Formula	Space group	Case	Method	Result	lab value
WIr3O8	R-3, no. 148	-	PBEsol	compression modulus 324 GPa	-
Ta2CrIr	P4/mmm, no. 123	-2.4% biaxial strain in the (001) plane	LAK	atomic volume 16 Å3/atom	-
zinc-blende mercuric telluride	-	-	r2SCAN	atomic volume 36 Å3/atom	volume 34.01 Å³/atom (diffraction)
Bi3SbSSeTe4	Cm, no. 8	-	rVV10	conduction-band effective mass 0.15 m0	-